First-principles data

DSH run on NaLi2Rh3S6 (space group R-3), +1.6% uniaxial strain along [0001], other dimensions held finished: calculated band gap E_g = 2.43 eV
r2SCAN meta-GGA run on NaAlS2 (space group R-3m) finished: cell volume per atom = 21.4 Å³/atom
mBJ run on Cd4SnSe5 (space group I-4), in the unit cell of Cd4ZnSe5 finished: effective mass of electrons = 0.64 mₑ
rVV10 run on CH4N2O (space group Pnma) finished: cell volume per atom = 8.1 Å³/atom
r2SCAN meta-GGA run on Rb2LiScH6 (space group Fm-3m) finished: Voigt–Reuss–Hill shear modulus = 15.57 GPa, VRH Young's modulus = 38.37 GPa, Poisson's ratio (Voigt–Reuss–Hill average) = 0.232, longitudinal wave velocity of the polycrystalline aggregate = 4.222 km/s, transverse sound velocity v_t of the polycrystalline aggregate = 2.494 km/s
MACE-MPA-0 (machine-learned potential) run on simple cubic bismuth finished: bulk modulus B = 41 GPa; vs observed: Bi (R-3m): bulk modulus 34.2 GPa (at 4.2 K, from ultrasonic wave velocities, on a single crystal)
GFN1-xTB (tight binding) run on In5P2As3 (space group I-4m2), (110) in-plane biaxial strain of -0.8% finished: energy relative to the unstrained structure = 0.631 meV atom⁻¹, mean in-plane stress (negative in compression) = -0.457 GPa
mBEEF run on La2Y2Ge2O (space group I4/mmm) (remark: doubtful: it includes the strain energy of another functional's geometry) finished: heat of formation = -1.50 eV/atom
r²SCAN+D3(BJ) run on C30H36Br2N2O4 (space group P-1), at 0.5 GPa (remark: doubtful: two programs disagree under rVV10) finished: m_h* (harmonic average over directions) = 2.914 mₑ
HSE06 hybrid DFT run on HfSnSe4 (space group Imm2) finished: calculated band gap E_g = 0.83 eV
rev-vdW-DF2 run on Te2PtS6 (space group C2/m), +0.75% uniaxial strain parallel to [010] finished: energy relative to the unstrained structure = 0.381 meV atom⁻¹, tension-positive uniaxial stress = 0.727 GPa
r2SCAN meta-GGA run on B2 CoGa (space group Pm-3m), +3.6% uniaxial strain parallel to [001] finished: mean magnitude of the group velocity on the Fermi surface = 3.001 10⁵ m/s, energy relative to the unstrained structure = 4.850 meV atom⁻¹, tension-positive uniaxial stress = 2.781 GPa